Computed values

Compound & Space group & Case & Method & Remark & Calculated electronic band gap [eV] & experimental value \\
\hline
Cu3 Ru1 & P-6m2 & - & mBEEF & - & 0.00 & - \\
Al3 As2 P1 & I-4m2 & +1% biaxial strain in the (001) plane & M05-2X & - & 3.99 & - \\
Al1 Au1 S2 & I-42d & - & DFT (LDA) & - & 1.05 & - \\
Hf1 Ni2 P2 & I4/mmm & - & DFT-r2SCAN & - & 0.00 & - \\
Ag1 Cu2 Sb1 Te4 & I-42m & +1.5% biaxial strain in the (110) plane & DFT-PBEsol & - & 0.00 & - \\
Ag2 F6 Pt1 & R-3 & +0.75% shear strain between [1-100] and [0001] & DFT-HSE06 & doubtful: it relaxed to a cell whose proportions differ from the given one's by over 8% & 4.37 & - \\
In2Al5As4Sb3 & R3m & on the lattice of Ga2Al5As4Sb3 & LC-ωPBE & - & 4.45 & - \\
silicon monophosphide & R3m & at 4 GPa & DFT (LDA) & - & 0.00 & SiP (Cmc21) at ambient pressure: band gap = 1.71 eV \\
wurtzite zinc telluride & P63mc & +2.25% shear strain between [1-100] and [11-20] & M08-SO & - & 3.66 & ZnTe (P63mc): band gap = 2.3 eV (nanostructure, micro-photoluminescence of single nanowires at room temperature) \\
As2 Au6 O6 S1 Se1 & R3 & - & HISS+SOC & - & 2.38 & - \\
Br6 Ca2 Pb1 & C2/m & +2.4% biaxial strain in the (001) plane, other dimensions held & RS-DDH+SOC & - & 4.64 & - \\
ZrV2S3Se3 & P3m1 & - & HSE06+D3(BJ) & - & 0.00 & - \\